Computed values

[PBEsol] cristobalite-type BAsO4 in I-4, +0.5% biaxial strain in the (001) plane: bulk modulus = 51 GPa; vs observed: BAsO4 (I-4): bulk modulus = 49 GPa (powder, high-pressure X-ray diffraction)
[PBEsol] scheelite-type BaWO4 in No. 88: bulk modulus = 63 GPa; vs observed: bulk modulus = 57 GPa
[PBEsol] monteponite (CdO), under 6 GPa pressure: bulk modulus = 175 GPa; vs observed: CdO (Fm-3m) at ambient pressure: bulk modulus = 140 GPa
[PET-OMAD-S (machine-learned potential)] Sc4AgRh3 in No. 229: bulk modulus = 127 GPa